{"compound": "HfZrNbSb", "space_group": "I4/mmm", "method": "HSE", "volume per atom [A^3/atom]": 20.7}
{"compound": "orthorhombic Ga5Ir2Ba", "space_group": "Immm, orthorhombic", "method": "r²SCAN+D3(BJ)", "volume per atom [A^3/atom]": 19.9}
{"compound": "cubic Al2Si2O7", "space_group": "Fd-3m, cubic", "method": "PET-OMat-S (machine-learned potential)", "volume per atom [A^3/atom]": 8.5}
{"compound": "hexagonal CdPb4Te5", "space_group": "P-6m2, hexagonal", "method": "GGA-PBEsol", "volume per atom [A^3/atom]": 39.8}
{"compound": "monoclinic Ga2AlCu3Te6", "space_group": "Cm, monoclinic", "system": "Cm order with 33% unlike pairs", "method": "GGA-PBEsol", "volume per atom [A^3/atom]": 27.0}
{"compound": "orthorhombic Nb2SbO7F", "space_group": "Cmmm, orthorhombic", "system": "+1.5% biaxial strain in the (001) plane", "method": "SevenNet-l3i5 (machine-learned potential)", "volume per atom [A^3/atom]": 12.9}
{"compound": "tetragonal SnZnCu2S4", "space_group": "I-4, tetragonal", "method": "SG4", "volume per atom [A^3/atom]": 19.4, "experimental value": "volume 20.02 Å³/atom (293 K, diffraction)"}
{"compound": "sudburyite (PdSb)", "space_group": "P63/mmc, hexagonal", "method": "GGA-PBEsol", "volume per atom [A^3/atom]": 20.2, "experimental value": "volume 20.10 Å³/atom (diffraction)"}
{"compound": "beta-MoB", "space_group": "Cmcm, orthorhombic", "system": "-1.6% uniaxial strain along [010]", "method": "GGA-PBEsol", "volume per atom [A^3/atom]": 10.1, "experimental value": "unstrained MoB (I41/amd): volume 10.23 Å³/atom (diffraction)"}
{"compound": "hexagonal Sc2Mg2O5", "space_group": "P63/mmc, hexagonal", "method": "rigid-ion Morse (force field)", "volume per atom [A^3/atom]": 12.6}
{"compound": "BaPdS2", "space_group": "Cmcm", "system": "-3% biaxial strain in the (001) plane", "method": "GGA-PBEsol", "volume per atom [A^3/atom]": 23.7}
{"compound": "orthorhombic SnZnSeTe", "space_group": "Amm2, orthorhombic", "method": "LDA", "volume per atom [A^3/atom]": 25.2}
{"compound": "CuAu-type InCuS2", "system": "+0.8% biaxial strain in the (001) plane", "method": "r²SCAN+D3(BJ)", "volume per atom [A^3/atom]": 21.0, "experimental value": "unstrained InCuS2 (I-42d): volume 21.20 Å³/atom (diffraction)"}
{"compound": "monoclinic Sn3Mg3Se4Te2", "space_group": "C2/m, monoclinic", "method": "SevenNet-0 (machine-learned potential)", "volume per atom [A^3/atom]": 26.6}
{"compound": "tetragonal MgTl2H4", "space_group": "I4/mmm, tetragonal", "method": "GGA-PBEsol", "volume per atom [A^3/atom]": 14.5}
{"compound": "Pb5Si8C", "space_group": "R3m", "method": "SevenNet-0 (machine-learned potential)", "volume per atom [A^3/atom]": 23.0}